Calculated properties

Formula	Space group	System	experiment	Method	Remark	Result
tetragonal Hf2O8SiTi	I-4m2	-	-	GGA-PBEsol	-	Voigt–Reuss–Hill shear modulus 78.83 GPa; polycrystalline Young's modulus (Hill) 211.0 GPa; elastic constant C11 381.1 GPa; elastic constant C12 93.10 GPa; elastic constant C13 145.2 GPa
BiFS2Sr	-	nanosheet	-	DFT-LDA	-	hole effective mass mh* harmonically averaged over directions 0.089 mₑ
ScGe2SbTe5	P3m1	-	-	rev-vdW-DF2	-	unit cell dimension a 4.215 angstrom; c-axis lattice parameter 17.06 angstrom; crystallographic density Dx 6.010 g/cm3; mean nearest-neighbor separation 2.932 angstrom; minimum distance from Sc to its nearest neighbors 2.887 angstrom; d_max from Sc to its first coordination shell 3.016 angstrom
W3Mo4	R-3m	-	-	AM05	doubtful: it includes the strain energy of another functional's geometry	formation energy 0.41 eV atom⁻¹
rhombohedral Hg2SeTe	R3m	-	-	r²SCAN	-	cell volume per atom 32.7 A^3/atom
δ′-niobium nitride	P63/mmc	(0001) plane strained biaxially by -0.8%	-	GGA-PBEsol	without LO-TO splitting	highest phonon wavenumber at q = 0 (without LO–TO splitting) 670 cm^-1
rhombohedral CdHgSeTe	R3m	-	-	HSE	-	calculated direct gap Eg,dir 0.166 eV
orthorhombic CoDy2GeSi3	Cmcm	-	-	GGA-PBE	-	formation energy -0.57 eV atom⁻¹
monoclinic AlN2Y	C2/m	-	-	r²SCAN	-	CBM effective mass 0.33 mₑ
tetragonal GeSi14Sn	P-42m	-	-	GGA-PBEsol	-	formation energy 0.04 eV atom⁻¹
Zn3Al2S6	R3	-	-	SevenNet-l3i5 (machine-learned potential)	-	cell volume per atom 21.3 A^3/atom
orthorhombic FeMn5Sn2	Amm2	uniaxial strain ∥ [010]: +2%	-	GGA-PBEsol	-	density of electronic states g(E) within roughly 0.2 eV on either side of the Fermi level 0.808 states/eV per atom; near-EF spin polarization 20.54 %; maximum local spin moment 1.660 μ_B; strain energy 3.160 meV atom⁻¹; uniaxial stress σ (positive in tension) 3.740 GPa
monoclinic Cr2O10P2Rh	P21/c	-	-	PBE+U	-	cell volume per atom 11.7 A^3/atom
monoclinic BiInO2Se	P2/m	under 10 GPa	-	GGA-PBE	-	calculated VBM–CBM gap 0.00 eV
rutile (titanium dioxide)	-	(100) plane strained biaxially by -2.4%	unstrained TiO2 (P42/mnm): volume 10.40 Å³/atom (diffraction)	PET-OMAD-S (machine-learned potential)	-	cell volume per atom 10.1 A^3/atom
rhombohedral InN2Sc	R-3m	uniaxial ε_[0001] = +3%, ε⊥ = 0	-	optB88-vdW	-	hole effective mass mh* harmonically averaged over directions 0.444 mₑ
hexagonal Al2CuIr	P63mc	uniaxial ε_[1-100] = +2.4%, ε⊥ = 0	-	GGA-PBEsol	-	mean nearest-neighbor separation 2.505 angstrom; minimum distance from Cu to its nearest neighbors 2.568 angstrom; d_max from Cu to its first coordination shell 2.778 angstrom
rhombohedral GaInN2	R-3m	-	-	SevenNet-l3i5 (machine-learned potential)	-	formation energy 0.20 eV atom⁻¹
cubic LaPd3	Pm-3m	lattice parameters set to ScPd3 values	unstrained LaPd3 (Pm-3m): band gap 0 eV (a metal, no gap)	GGA-PBE	-	calculated VBM–CBM gap 0.00 eV
rhombohedral Al4Mg	R-3m	-	-	GGA-PBE	-	crystallographic density Dx 2.494 g/cm3; mean nearest-neighbor separation 2.870 angstrom; unit cell dimension a 2.921 angstrom; c-axis lattice parameter 35.75 angstrom; ⟨dNN⟩ (Mg site, 12-fold coordination) 2.967 angstrom
Y2O3	P-421c	+2.4% biaxial strain in the (110) plane, other dimensions held	unstrained Y2O3 (Ia-3): optical gap 5.61 eV (polycrystal, Tauc analysis of the UV absorption edge)	HSE06@PBE	-	calculated VBM–CBM gap 4.82 eV
2H delafossite copper indium oxide	-	uniaxial strain ∥ [0001]: +2%	-	mBJ	-	CBM effective mass 0.56 mₑ
orthorhombic CrSb (chromium antimonide)	Pnma	under 10 GPa	CrSb (B8_1 (NiAs type), P63/mmc) at ambient pressure: ordered moment 2.7 μB (for Cr, given as 2S, below Neel point, neutron diffraction)	GGA-PBEsol	-	density of electronic states g(E) within roughly 0.2 eV on either side of the Fermi level 0.547 states/eV per atom; near-EF spin polarization -28.08 %; maximum local spin moment 2.334 μ_B; enthalpy difference with respect to the P63/mmc structure -18.07 meV atom⁻¹
orthorhombic GaInP2	Fdd2	-	-	MS2	doubtful: it includes the strain energy of another functional's geometry	energy per atom referenced to the Pmn21 atomic arrangement -6.285 meV atom⁻¹
GeSi3	P3	-	-	GGA-PBEsol	-	hole effective mass mh* harmonically averaged over directions 0.207 mₑ
monoclinic Hf2Se8TaZr	P2/m	uniaxial strain ∥ [010]: -1%	-	r2SCAN+D3(BJ)	-	cell volume per atom 24.1 A^3/atom
monoclinic AlAs4B4Sb	Cm	shear strain of +3% between the [010] and [001] directions	-	GGA-PBE	-	calculated direct gap Eg,dir 0.836 eV
ZnScAlO4	Imma	-	-	r²SCAN	-	crystallographic density Dx 4.491 g/cm3; mean nearest-neighbor separation 1.956 angstrom; unit cell dimension a 5.839 angstrom; cell parameter along the b axis 6.059 angstrom; c-axis lattice parameter 8.416 angstrom; ⟨dNN⟩ (Sc site, 6-fold coordination) 2.077 angstrom
hexagonal BP (boron phosphide)	P-6m2	P-6m2 before relaxation	-	GFN1-xTB (tight binding)	-	E − EWZ 498.5 meV atom⁻¹
trigonal Hf3Se8Te2V2	P3m1	uniaxial ε_[1-100] = +1.5%, ε⊥ = 0	-	PBE+D3(BJ)	-	calculated VBM–CBM gap 0.00 eV
α-O4TeV	-	uniaxial ε_[100] = +4.5%, ε⊥ = 0	-	PET-OMat-S (machine-learned potential)	-	strain energy 7.342 meV atom⁻¹; uniaxial stress σ (positive in tension) 3.723 GPa
rhombohedral BaMnO3 (barium manganite)	R3m	(0001) plane strained biaxially by +3%	-	optB88-vdW	doubtful	hole effective mass mh* harmonically averaged over directions 3.495 mₑ